First-principles data

1. CsK2BiO3 (P213): HSE06 hybrid DFT magnetization M 0.0 Bohr magnetons per atom
2. ordered Ga$_{0.125}$Al$_{0.875}$Sb (P3m1): r2SCAN meta-GGA magnetization M 0.0 Bohr magnetons per atom
3. Mo$_{2}$Zn$_{3}$O$_{9}$ (P2$_{1}$/m): HSE06 hybrid DFT magnetization M 0.0 Bohr magnetons per atom
4. Mn2Mo3O8 (P63mc): HSE06 hybrid DFT magnetization M 0.0 Bohr magnetons per atom
5. TaTl$_{2}$F$_{7}$ (P2$_{1}$/c): r2SCAN meta-GGA magnetization M 0.0 Bohr magnetons per atom
6. langasite-type TaAl$_{3}$Sr$_{3}$Si$_{2}$O$_{14}$: r2SCAN meta-GGA magnetization M 0.0 Bohr magnetons per atom
7. Th$_{2}$RbSb$_{3}$ (P-3m1): r2SCAN+rVV10 magnetization M 0.0 Bohr magnetons per atom
8. GaZnAgTe$_{3}$ (C222$_{1}$): r2SCAN+rVV10 magnetization M 0.0 Bohr magnetons per atom
9. FePd (C2/m): r2SCAN meta-GGA magnetization M 1.7 Bohr magnetons per atom; vs experiment: Fe0.5Pd0.5 (alloy, Fm-3m): saturation moment per atom 1.604 μB
10. Mg$_{4}$ON$_{2}$ (Fd-3m): r2SCAN+rVV10 magnetization M 0.0 Bohr magnetons per atom
11. Ni$_{5}$Ac (P6/mmm): r2SCAN meta-GGA magnetization M 0.3 Bohr magnetons per atom
12. Hf$_{2}$GeSiO$_{8}$ (P-1): r2SCAN meta-GGA magnetization M 0.0 Bohr magnetons per atom
13. Pd$_{4}$Ru$_{5}$V$_{7}$ (P4mm): r2SCAN meta-GGA magnetization M 0.0 Bohr magnetons per atom
14. ThCuRbSeS$_{2}$ (Cmcm): HSE06 hybrid DFT magnetization M 0.0 Bohr magnetons per atom
15. BeCu$_{2}$GeSe$_{4}$ (I-42m): r2SCAN+rVV10 magnetization M 0.0 Bohr magnetons per atom
16. OsSiAsP (Pnma): r2SCAN meta-GGA magnetization M 0.0 Bohr magnetons per atom
17. WYSi (P4/nmm): r2SCAN meta-GGA (remark: the magnetic order is undecided) magnetization M 0.1 Bohr magnetons per atom
18. Ir$_{4}$Si$_{9}$ (I4/m): r2SCAN meta-GGA magnetization M 0.0 Bohr magnetons per atom
19. KYTh2O6 (P-3m1): r2SCAN meta-GGA magnetization M 0.0 Bohr magnetons per atom
20. TiLaSbO$_{6}$ (P2/m): r2SCAN meta-GGA magnetization M 0.0 Bohr magnetons per atom
21. Zr$_{12}$Hf$_{9}$N$_{22}$ (R-3m): r2SCAN meta-GGA magnetization M 0.0 Bohr magnetons per atom
22. YAlN2 (Fdd2): r2SCAN meta-GGA magnetization M 0.0 Bohr magnetons per atom
23. WBSe3 (P-3m1): rev-vdW-DF2 magnetization M 0.0 Bohr magnetons per atom
24. Fe$_{6}$HfSi$_{4}$P$_{2}$ (Immm): r2SCAN meta-GGA magnetization M 0.0 Bohr magnetons per atom